compound & space group & system & experiment & functional & result \\
\hline
InO & I4/mmm & - & - & rev-vdW-DF2 & volume per atom 15 Å³/atom \\
Ga2S3 & I41/amd & - & Ga2S3 (Cc): formation enthalpy = -516 kJ/mol (298 K, thermochemical tables) & r²SCAN & ΔEf -0.7 eV per atom \\
Sr3Ba6Na4Rb2Te12 & R3 & - & - & vdW-DF-cx & calculated density 4.69 g cm⁻³; formation energy with respect to competing phases 85 meV per atom \\
AlLaSrGeO6 & P4/nmm & - & - & r²SCAN & bulk elastic modulus 200 GPa \\
Ta17Se3S4 & P4/nmm & - & - & r2SCAN+rVV10 & shear modulus G 63 GPa; modulus of elasticity in tension 157 GPa \\
Sn3Ta7O20 & Cc & - & - & r²SCAN & ΔEf -2.7 eV per atom \\
ReCuO4 & Fd-3m & (331) face & - & r2SCAN+U+rVV10 & specific surface energy 0.3 J m-2 \\
GaTi4N2 & Cmcm & - & - & r²SCAN & bulk elastic modulus 195 GPa \\
SrBaGe3 & Cmcm & (010) face & - & RPBE & hydrogen adsorption energy calculated with the RPBE functional 0.19 eV \\
SnNi6Sb & P4/mmm & - & - & r²SCAN & volume per atom 13 Å³/atom \\
SbO2(OH)·H2O & P21 & - & - & r2SCAN+rVV10 & bulk elastic modulus 72 GPa \\
ScCu4Cd & F-43m & - & - & r²SCAN & calculated density 8.00 g cm⁻³; formation energy with respect to competing phases -61 meV per atom; cohesive energy 3.68 eV per atom; DOS at EF 0.48 per eV per atom \\
Pd3La4O10 & C2/m & - & - & r²SCAN & ΔEf -2.3 eV per atom \\
KTaO3 & Pm-3m & - & band gap = 3.6 eV (powder, diffuse reflectance absorption spectroscopy) & evGW0 & calculated VBM–CBM gap 4.1 eV \\
PdBe11Se12 & P321 & - & - & r²SCAN & calculated density 4.42 g cm⁻³; formation energy with respect to competing phases 413 meV per atom; cohesive energy 3.66 eV per atom \\
Ti30WMo6N39 & C2/m & - & - & r²SCAN & magnetization M 0.0 μ_B/atom \\